DFT results

ScGaAlInO$_{6}$ (No. 146), -0.75% uniaxial strain parallel to [0001]
functional: DFT-LDA
unit cell dimension a: 5.124 Å
lattice constant c: 13.49 Å
density: 5.722 g/cm³
mean nearest-neighbor separation: 1.943 Å
minimum distance from O to its nearest neighbors: 1.898 Å
maximum first-shell O–neighbour separation r$_{max}$: 2.269 Å

bcc aluminum
functional: r²SCAN
atomic volume: 16.1 Å^3/atom
experiment: Al (Fm-3m): volume 16.60 Å³/atom (diffraction)

CuZnS2 (P3m1), +3% biaxial strain in the (0001) plane, other dimensions held
functional: GGA-PBEsol
near-Fermi-level density of states (DOS, window half-width ≈ 0.2 eV): 0.507 states/eV per atom
mean carrier speed at the Fermi energy: 3.689 10⁵ m/s
E$_{strained}$ − E$_{unstrained}$: 18.26 meV per atom
mean in-plane normal stress in the tension-positive convention: 5.071 GPa

ZrRuN$_{2}$ (zirconium ruthenium nitride) (No. 123), keeping the ZrCrN$_{2}$ lattice
functional: GGA-PBE
near-Fermi-level density of states (DOS, window half-width ≈ 0.2 eV): 0.720 states/eV per atom
mean carrier speed at the Fermi energy: 3.263 10⁵ m/s
DOS spin polarization near E$_{F}$: -32.80 %
largest atomic spin magnetic moment: 0.453 μB

TaAl2 (P6222), at 12 GPa
functional: AM05
calculated bandgap energy: 0.00 eV

B2NP (P-3m1)
functional: rev-vdW-DF2
unit cell dimension a: 2.639 Å
lattice constant c: 5.190 Å
density: 3.533 g/cm³
mean nearest-neighbor separation: 1.929 Å

wurtzite InAs (P63mc)
functional: GGA-PBE
lowest zone-center optical phonon frequency (negative if imaginary): 39.25 1/cm

YInSiMoS$_{8}$ (No. 119)
functional: GGA-PBEsol
ΔH$_{f}$: -0.67 eV atom⁻¹

Y$_{2}$ZnSe$_{4}$ spinel
functional: MACE-MPA-0 (machine-learned potential)
atomic volume: 27.7 Å^3/atom

cubic perovskite AlBiO$_{3}$
functional: GGA-PBEsol
ΔH$_{f}$: -2.10 eV atom⁻¹

KLaNb2O6 (P4/mmm), +3.6% shear strain between [001] and [100]
functional: GGA-PBE
near-Fermi-level density of states (DOS, window half-width ≈ 0.2 eV): 0.297 states/eV per atom
E$_{strained}$ − E$_{unstrained}$: 3.343 meV per atom
τ: 2.261 GPa

BaAu$_{2}$Se$_{4}$ (barium gold selenide) (No. 88)
functional: MACE-MPA-0 (machine-learned potential)
remark: doubtful: it relaxed to a cell whose proportions differ from the given one's by over 8%
atomic volume: 29.5 Å^3/atom

hexagonal diamond Si (P63/mmc), +1.2% uniaxial strain along [1-100]
functional: GGA-PBE
remark: without LO-TO splitting
highest phonon wavenumber at q = 0 (without LO–TO splitting): 496 1/cm
experiment: unstrained Si (4-layer polytype, P63/mmc): highest zone-centre phonon 516 cm⁻¹ (powder, Raman at room temperature)

HoMn6Sn6 (P6/mmm)
functional: GGA-PBE
unit cell dimension a: 5.446 Å
lattice constant c: 8.977 Å
experiment: a = 5.528, c = 9.018 Å

TeMoO6, sheet
functional: DFT-LDA
remark: doubtful
electron affinity χ: 9.75 eV

rhombohedral cesium germanium chloride (No. 160), keeping the CsGeBr$_{3}$ lattice
functional: GGA-PBEsol
mean nearest-neighbor separation: 2.685 Å
Cl-site bond length averaged over the 2 nearest neighbours: 2.746 Å